Computed values

PET-OMat-S (machine-learned potential) predicts that Au4Pt [R-3m] has a cell volume per atom of 17 Å³/atom.
GGA-PBEsol predicts that CdHfZn [Pma2] ((2+2) SL) has a cell volume per atom of 18 Å³/atom.
GGA-PBEsol predicts that AgCuF4Li2 [P-6m2] ((1+1) SL) has a cell volume per atom of 10 Å³/atom.
DFT-LDA gives AlGaO8P2 [C2] ((1+1) SL) a cell volume per atom of 14 Å³/atom.
GGA-PBEsol predicts that In3NPSb [P3m1] has a cell volume per atom of 25 Å³/atom.
rev-vdW-DF2 predicts that GeSeSnTe [Pmc2_1] has a cell volume per atom of 28 Å³/atom.
SevenNet-0+D3(BJ) (machine-learned potential) gives BGaO8P2 [P-4] ((2+2) SL) a cell volume per atom of 12 Å³/atom.
DFT-LDA predicts that NaLiZn3Te4 [P-43m] (1 + 1 superlattice) has a cell volume per atom of 27 Å³/atom.
MEAM (force field) predicts that Co4Fe2MnNi [P4/mmm] ((1+1) SL) has a cell volume per atom of 11 Å³/atom.
r²SCAN+rVV10 predicts that NbSSe3W [Pmm2] has a cell volume per atom of 21 Å³/atom.
PBE+D3(BJ) gives HfSSe [P3m1] ((1+1) SL) a cell volume per atom of 23 Å³/atom.
DFT-LDA gives TaNbCN [Pmm2] (1 + 1 superlattice) a cell volume per atom of 11 Å³/atom.
GGA-PBEsol gives CdSSeZn [P-4m2] ((2+2) SL) a cell volume per atom of 24 Å³/atom.
AM05 predicts that indium monoantimonide has a cell volume per atom of 35 Å³/atom. Experimentally, InSb (F-43m) has a volume of 33.98 Å³/atom (diffraction).
PET-OMat-S (machine-learned potential) gives Mg3S2Se4Zn3 [Pmn2_1] ((2+2) SL) a cell volume per atom of 24 Å³/atom.
GGA-PBE gives α-zirconium a cell volume per atom of 23 Å³/atom. In experiments on Zr (P63/mmc), the volume is 23.28 Å³/atom (diffraction).
optB86b-vdW gives As3Ga2In2P [R3m] a cell volume per atom of 25 Å³/atom.
MACE-MPA-0+D3(BJ) (machine-learned potential) gives GeO4Sn [P2_1/m] (remark: doubtful) a cell volume per atom of 12 Å³/atom.
GGA-PBEsol predicts that IrPtNi2GeSi3 [Pm] (1 + 1 superlattice) has a cell volume per atom of 13 Å³/atom.
PET-OMat-S (machine-learned potential) gives FeB-type zirconium monosilicide a cell volume per atom of 18 Å³/atom. As measured, ZrSi (Pnma) has a volume of 17.41 Å³/atom (diffraction).
DFT-LDA gives GeSiW [I4mm] a cell volume per atom of 14 Å³/atom.
GGA-PBEsol gives Na6BiP [P-3m1] (2 + 2 superlattice) a cell volume per atom of 27 Å³/atom.
DFT-LDA gives PbSeSnTe [P4/mmm] a cell volume per atom of 29 Å³/atom.
SevenNet-l3i5 (machine-learned potential) gives CoFe2Ni2 [P4/m] ((1+1) SL) a cell volume per atom of 11 Å³/atom.